First-principles data

## trigonal SnSSe [P-3m1, #164]
r2SCAN+rVV10 results
remark: doubtful: it includes the strain energy of another functional's geometry
E_form: -0.51 eV atom⁻¹

## trigonal SnSiO4 [P321, #150]
r2SCAN meta-GGA results
calculated direct gap E_g,dir: 3.008 eV

## ZrCl4 [P2/c], +3.6% shear strain between [001] and [010]
DFT-LDA results
strain energy: 1.247 meV per atom
shear stress: 0.441 GPa

## B5N2Sb2As [C2]
DFT (PBEsol) results
orientationally averaged effective hole mass (harmonic average): 0.756 m_e

## AuAlI4 [R-3m]
PBE+D3(BJ) results
unit-cell parameter a: 4.093 Å
c-axis lattice parameter: 38.49 Å
D_calc: 6.527 g/cm3
average nearest-neighbor distance ⟨d_NN⟩: 2.901 Å
d_min(Al–first shell): 2.888 Å
distance from aluminum to the furthest atom in its first coordination sphere: 2.888 Å

## orthorhombic NbWO5 [Amm2, #38], (001)-plane biaxial strain: +2.4%
SevenNet-0 (machine-learned potential) results
strain energy: 19.13 meV per atom
half-trace of the in-plane stress tensor (compression negative): 8.468 GPa

## hexagonal Li4CuAsF3 [P6/mmm, #191], +2.25% axial strain in the [0001] direction
DFT (PBE) results
density of states within about 0.2 eV of the Fermi energy: 0.459 states/eV per atom

## trigonal Co2Pd [P-3m1, #164], ε_biax = -3% in the (0001) plane, all other strains zero
MEAM (force field) results
remark: without LO-TO splitting
highest phonon wavenumber at q = 0 (without LO–TO splitting): 325 cm-1

## monoclinic SnPt3S4Se4 [P2/m, #10]
rVV10 results
lowest zone-centre optic mode frequency (negative when imaginary): 29.70 cm-1

## HfSnN2Cl2, atomically thin sheet
DFT (PBE) results
remark: doubtful
CBM depth below vacuum: 4.89 eV

## orthorhombic HfZrTi2O8 [C222, #21], (001)-plane biaxial strain: +1.5%
DFT (PBEsol) results
unit-cell parameter a: 5.573 Å
cell parameter along the b axis: 10.24 Å
c-axis lattice parameter: 5.393 Å
D_calc: 5.326 g/cm3
average nearest-neighbor distance ⟨d_NN⟩: 1.987 Å
d_min(Ti–first shell): 1.978 Å

## cubic Fe3Si [Fm-3m, #225]
DFT (PBEsol) results
remark: doubtful: it includes the strain energy of another functional's geometry
E_form: -0.37 eV atom⁻¹
lab value: formation enthalpy -93.8 kJ/mol (298 K)

## tetragonal SrCd2Ag [P4/mmm, #123]
PET-OMat-S (machine-learned potential) results
E_form: -0.18 eV atom⁻¹

## Fe4SbAs [P4mm]
DFT (PBEsol) results
unit-cell parameter a: 3.732 Å
c-axis lattice parameter: 5.858 Å
D_calc: 8.549 g/cm3
average nearest-neighbor distance ⟨d_NN⟩: 2.450 Å
d_min(Fe–first shell): 2.413 Å
distance from iron to the furthest atom in its first coordination sphere: 2.640 Å

## Ti3C2Ge [P63/mmc]
DFT (PBE) results
density of states within about 0.4 eV of the Fermi energy: 0.310 states/eV per atom

## Sr2FeI6 [Fm-3m], at 2 GPa
DFT-LDA results
calculated electronic band gap: 0.37 eV

## cubic Mg3Pd3As4 [P-43m, #215]
DFT (PBEsol) results
remark: doubtful
density of states within about 0.2 eV of the Fermi energy: 0.536 states/eV per atom

## cubic HfO2 [Fm-3m], at 3 GPa
HSE06@PBE results
calculated electronic band gap: 5.63 eV
lab value: HfO2 (monoclinic, P21/c) at ambient pressure: band gap 5.7 eV

## TiO2 (anatase), (001)-plane biaxial strain: +1.2%
r2SCAN meta-GGA results
conduction-band effective mass: 0.64 m_e
lab value: unstrained TiO2 (anatase, I41/amd): electron mass 1 m_e (single crystal)

## chalcopyrite ZnSiAs2, (100)-plane biaxial strain: -2%
DFT (PBE) results
conduction-band effective mass: 0.35 m_e

## cubic MnZn4 [Im-3m, #229]
PW91 results
remark: not the ground state
highest spin magnetic moment among all atomic sites: 2.676 μB

## kappa-Ga2O3 [Pna21, #33]
r2SCAN meta-GGA results
conduction-band effective mass: 0.26 m_e
lab value: Ga2O3 (β, C2/m): electron mass 0.284 m_e (single crystal, 300 K, isotropic, no detectable anisotropy, n-type, optical Hall effect)

## trigonal NiCuAl [P3m1, #156]
PET-OMat-S (machine-learned potential) results
C44: 54.88 GPa
ν (Hill average): 0.328
polycrystalline P-wave velocity: 5.530 km s⁻¹
polycrystalline transverse sound velocity: 2.799 km s⁻¹
Debye temperature Θ_D from the average sound velocity: 403.2 K

## tetragonal Sr2FeO3Cl [P4/nmm, #129], ferromagnetically ordered
HSE06 hybrid DFT results
highest spin magnetic moment among all atomic sites: 4.156 μB
lab value: Sr2FeO3Cl (P4/nmm): ordered moment 3.93 μB (for Fe, at 4 K, by neutron diffraction, on a powder)